Computed values

With r2SCAN, we obtain for Lu2Rh14In3 in R-3m a magnetic moment per atom of 0.26 μB per atom.

Calculations on hexagonal CaIn$_2$P$_2$ in P6$_3$/mmc with r²SCAN+rVV10 yield a magnetic moment per atom of 0.00 μB per atom.

Calculations on RbDyO2 in R-3m with HSE06 (remark: 4f levels left out) yield a computed smallest direct band-gap energy E$_g$,dir of 5.23 eV.

When NbB2 (P6/mmm) is measured, the formation enthalpy is -60 kcal/mol (298 K). Calculations on hexagonal niobium diboride with r2SCAN yield a formation enthalpy of -0.75 eV atom⁻¹.

Calculations on BeMoO4 in P3121 (temperature: 1200) with PET-MAD yield an average linear CTE (300–1200 K, MD with a universal MLIP) of 14.0 10⁻⁶/K.

With r2SCAN, we obtain for tetragonal RbCaOsO$_4$ in P4/nmm a formation enthalpy of -1.93 eV atom⁻¹.

With a test of r²SCAN's magnetic order (no splitting calculated), we obtain for orthorhombic rubidium copper trichloride in Pnma an average altermagnetic spin splitting (HSE06) of 0.000 eV.

With HSE06, we obtain for rhombohedral silver bismuth sulphide in R$\bar{3}$m a computed smallest direct band-gap energy E$_g$,dir of 1.83 eV.

With r²SCAN+U, we obtain for rhombohedral Ba$_4$NiRe$_2$O$_{12}$ in R3m a ρ of 7.20 g cm⁻³ and an energy relative to the most stable decomposition products of 18 meV per atom.

Calculations on rhombohedral Rb$_3$AgC$_4$ in R$\bar{3}$m with r2SCAN yield a r2SCAN electronic dielectric constant of 2.78.

Calculations on rhombohedral HgPdCl$_6$ in R$\bar{3}$ with r²SCAN+rVV10 yield a compression modulus of 39 GPa.

Measurements on TaCl4 (C2/m) find a volume of 24.57 Å³/atom (diffraction). Calculations on orthorhombic tantalum(IV) chloride in Immm with PBE yield a mean atomic volume of 31.6 Å^3/atom.